Simulation summary

Compound, Space group, System, measured, Functional, Remark, Result
BaSb2O6, P-31m, +1.2% biaxial strain in the (0001) plane, -, GGA-PBE, -, minimum optical phonon frequency ω_min at the Γ point (imaginary modes negative) 84.30 cm-1
TiWO₄, No. 65, on the lattice of NbWO4, -, GGA-PBE, -, mean nearest-neighbour distance 2.032 Å; mean distance between the titanium site and the 6 closest atoms 2.052 Å
layered perovskite distrontium ruthenate, -, -1.5% biaxial strain in the (001) plane, "unstrained Sr2RuO4 (I4/mmm): volume 13.55 Å³/atom (100 K, diffraction)", CHGNet 0.3.0 (machine-learned potential), -, volume per atom 13.9 A^3/atom
LiBeP, P4/nmm, +1% biaxial strain in the (001) plane, -, GGA-PBE, -, lattice strain Δd/d_0 of the (001) planes -0.422 %
CdSb, Pbca, -1.5% biaxial strain in the (001) plane, unstrained CdSb (Pbca): volume 28.46 Å³/atom (diffraction), MACE-MPA-0+D3(BJ) (machine-learned potential), -, volume per atom 28.4 A^3/atom
AlB₃N₃P, No. 8, -, -, GFN1-xTB (tight binding), doubtful, hole effective mass (harmonic mean over directions) 0.499 mₑ
ordered W₀.₅Mo₀.₅O₃, No. 123, at 5 GPa, -, r2SCAN meta-GGA, -, calculated minimum direct band gap 0.541 eV
Ba₂ZrSnSe₆, No. 123, -, -, SevenNet-l3i5 (machine-learned potential), -, volume per atom 30.4 A^3/atom
HfZrTiN3, P3m1, "+1.6% biaxial strain in the (0001) plane, other dimensions held", -, r2SCAN meta-GGA, -, average DOS within approximately ±0.4 eV of the Fermi level 0.358 states/eV per atom; ΔE vs. the undeformed cell 10.61 meV/atom; mean in-plane stress (negative in compression) 9.556 GPa
NbWS₄, -, "atomically thin sheet, +2% uniaxial strain in its plane, at right angles to a shortest lattice vector, other dimensions held", -, DFT-LDA, -, E_vac − E_F 6.22 eV
rutile titanium dioxide, No. 136, -0.75% uniaxial strain along [001], unstrained TiO2 (P42/mnm): volume 10.41 Å³/atom (diffraction), GGA-PBEsol, -, volume per atom 10.3 A^3/atom
rock-salt scandium nitride, No. 225, -, volume 11.46 Å³/atom (diffraction), TPSS, -, volume per atom 11.5 A^3/atom
InGaAl2O6, R3, -3% biaxial strain in the (10-10) plane, -, PBE+D3(BJ), -, calculated minimum direct band gap 3.202 eV
cubic niobium nitride, -, -, "shear modulus 165 GPa (Voigt average of elastic constants measured by neutron scattering), Young's modulus 400 GPa (sound velocity), C11 608 GPa (295 K, neutron scattering), C12 134 GPa (295 K, neutron scattering), C44 117 GPa (295 K, neutron scattering), Poisson's ratio 0.26 (sound velocity)", GGA-PBEsol, -, Voigt–Reuss–Hill shear modulus 136.0 GPa; VRH Young's modulus 359.4 GPa; C11 712.3 GPa; C12 146.3 GPa; C44 79.24 GPa; Poisson's ratio (Voigt–Reuss–Hill average) 0.321
LiPF6, R-3, -, -, GGA-PBEsol, without LO-TO splitting, highest-frequency Γ mode without LO–TO splitting 799 cm-1
Li₁₂Ga₄SO₁₁, No. 38, -, -, B3LYP, -, calculated energy gap 3.47 eV
Pb₃SiC₂, No. 156, -, -, rVV10, -, calculated energy gap 0.00 eV
Al6PAs2Sb3, P3m1, -, -, HSE03, -, calculated energy gap 0.93 eV
ordered Ge₀.₅Si₀.₅O₂, No. 65, at 6 GPa, -, GGA-PBE, -, calculated energy gap 3.00 eV
bismuth disulfide, No. 12, -, -, GGA-PBEsol, -, hole effective mass (harmonic mean over directions) 0.298 mₑ
boron nitride, No. 42, -1.2% uniaxial strain along [100], -, DFT-LDA, -, "hole effective mass (harmonic mean over directions) 0.886 mₑ; ΔE vs. the undeformed cell 3.436 meV/atom; uniaxial stress (+ tensile, − compressive) -10.44 GPa"
PtInGa, No. 216, -, -, DFT-LDA, -, volume per atom 19.2 A^3/atom
Mg₇PbSe₆Te₂, No. 38, +1.2% uniaxial strain along [001], -, HSE06@PBE, -, calculated energy gap 2.37 eV
NdFe3B4, Pm, -, -, GGA-PBE, -, mean distance between the neodymium site and the 7 closest atoms 2.658 Å
CoCuIr₄O₈, No. 216, -, -, r2SCAN meta-GGA, doubtful, average DOS within approximately ±0.4 eV of the Fermi level 0.367 states/eV per atom; spin polarisation near the Fermi level -30.77 %
HfCrN₂, No. 187, -, -, PET-OMat-S (machine-learned potential), -, Voigt–Reuss–Hill shear modulus 155.4 GPa; VRH Young's modulus 394.5 GPa; C11 429.3 GPa; C12 155.6 GPa; C13 190.7 GPa; C33 714.5 GPa
In₂Fe₄O₉, No. 55, -, -, r2SCAN meta-GGA, -, magnetic moment 0.00 μB per atom
hcp rhodium, -, at 3 GPa, -, r2SCAN meta-GGA, -, average DOS within approximately ±0.2 eV of the Fermi level 1.607 states/eV per atom; mean magnitude of the group velocity on the Fermi surface 3.951 10⁵ m/s
cubic aluminum antimonide, -, "+1.6% uniaxial strain along [110], other dimensions held", "unstrained AlSb (zincblende, F-43m): band gap 1.58 eV (300 K)", GW (G0W0@PBEsol), -, calculated energy gap 1.59 eV
I-AuBr, I41/amd, +2.4% shear strain between [001] and [100], -, PBE+D3(BJ), -, mean nearest-neighbour distance 2.438 Å; d_min(Br–first shell) 2.435 Å; longest center-to-vertex distance in the Br coordination polyhedron 2.441 Å
Mn3Co3Sn2, P-4m2, -2.4% biaxial strain in the (001) plane, -, WC, -, average DOS within approximately ±0.2 eV of the Fermi level 1.222 states/eV per atom; spin polarisation near the Fermi level -31.93 %; largest on-site spin moment 2.873 μ_B
Pt₈In₂Bi, No. 123, -, -, PET-OMAD-S (machine-learned potential), -, incompressibility 179 GPa